First-principles data

formula & symmetry & case & lab value & theory & remark & result \\
\hline
La3ZnTiS7 & P63 & gap: HSE06, wavelength: 589, thickness: 30 & - & r²SCAN with independent particles and HSE06's gap & - & absorption coefficient at 589 nm 4.23 per μm; limiting solar efficiency of a film 30 nm thick 7.2 %; electronic permittivity by independent particles 6.49 \\
Lu2Ir5InB2 & Cmmm & - & - & DFT-r2SCAN & - & energy of formation -0.66 eV per atom \\
MgPdI$_{4}$ & No. 2 & - & - & DFT (LDA) & - & shear modulus 9 GPa; Young's modulus 22 GPa \\
Ga4NbO8 & C2/m & - & - & DFT-r2SCAN & - & net moment 0.00 μB per atom \\
BaLaSn2O6 & R32 & (0001) surface & - & r²SCAN+rVV10 & - & surface energy 0.27 J/m² \\
MoSe$_{2}$ & No. 194 & - & smallest direct gap 1.54 eV (spectroscopic ellipsometry), band gap 1.1 eV (2H, indirect), density 6.9 g/cm³ & HSE06+D3 & - & calculated least direct gap 2.01 eV; calculated band gap with spin-orbit coupling 1.11 eV; density 7.46 g/cm³; energy above competing phases -240 meV/atom \\
α-WC & - & - & - & Meep, on r²SCAN & - & wire-grid extinction ratio at 365 nm 54.6 dB; wire-grid transmittance at 365 nm 56 % \\
β-AuSe & - & - & volume 23.02 Å³/atom (diffraction) & optB86b-vdW & - & volume 23.2 Å³ per atom \\
KAu$_{3}$SnSi$_{2}$Te$_{6}$ & No. 149 & - & - & G₀W₀@r²SCAN (with r²SCAN's spin-orbit coupling added) & - & calculated least direct gap by G0W0 with spin-orbit coupling 1.40 eV; calculated excess of the least direct gap over the band gap by G0W0 with spin-orbit coupling 0.13 eV \\
RbHgCdF6 & F-43m & - & - & DFT-r2SCAN & the magnetic order is undecided & net moment 0.03 μB per atom \\
CuAlSi$_{2}$P$_{4}$ & No. 82 & - & - & DFT-HSE06 & - & calculated band gap 1.66 eV \\
Ca$_{3}$Zr$_{4}$TaN$_{8}$ & No. 166 & - & - & r²SCAN, from the optical spectrum & - & plasma energy of the free electrons 4.70 eV \\
Li$_{2}$AlB$_{2}$ & No. 166 & - & - & isotropic Eliashberg theory in PBEsol & - & superconducting temperature by isotropic Eliashberg theory 6.9 K \\
LiRu$_{7}$Rh$_{4}$ & No. 187 & - & - & DFT-r2SCAN & - & volume 13.5 Å³ per atom \\
HgBeTe2 & I-42d & - & - & r²SCAN+rVV10 & - & volume 27.8 Å³ per atom \\
InAsSe$_{3}$ & No. 62 & - & - & r²SCAN+rVV10 & - & net moment 0.00 μB per atom \\
Ta2W3Si10 & I4/mmm & gap: HSE06, wavelength: 365, period: 100, width: 30, height: 150 & - & r²SCAN, with independent particles & - & film's refractive index n at 365 nm 4.07; film's extinction coefficient k at 365 nm 2.48 \\
SrMn(CO3)2 & R-3 & - & - & r²SCAN+U & - & largest atomic moment 4.29 μB; magnetisation 0.00 T; lead of parallel spins over the best other order -4 meV per magnetic atom \\
Ni3Si & P63/mmc & - & Ni3Si (Pm-3m): Young's modulus 139.3 GPa & DFT-r2SCAN & - & shear modulus 79 GPa; Young's modulus 213 GPa \\
orthorhombic GeSe & - & - & smallest direct gap 1.21 eV (orthorhombic layered, 300 K, photoreflectance) & DFT-HSE06 & - & calculated least direct gap 1.36 eV \\
LiInSnGeN$_{4}$ & No. 7 & - & - & r²SCANh & - & energy of formation -0.25 eV per atom \\
Bi$_{2}$HfTiO$_{7}$ & No. 74 & - & - & DFT-HSE06 & - & volume 13.1 Å³ per atom \\
perovskite-type CdGeO$_{3}$ & - & - & - & DFT-HSE06 & - & calculated least direct gap 2.94 eV \\
CdWN$_{2}$ & No. 186 & non-spin-polarized & - & r²SCAN+rVV10 & - & calculated band gap 0.00 eV \\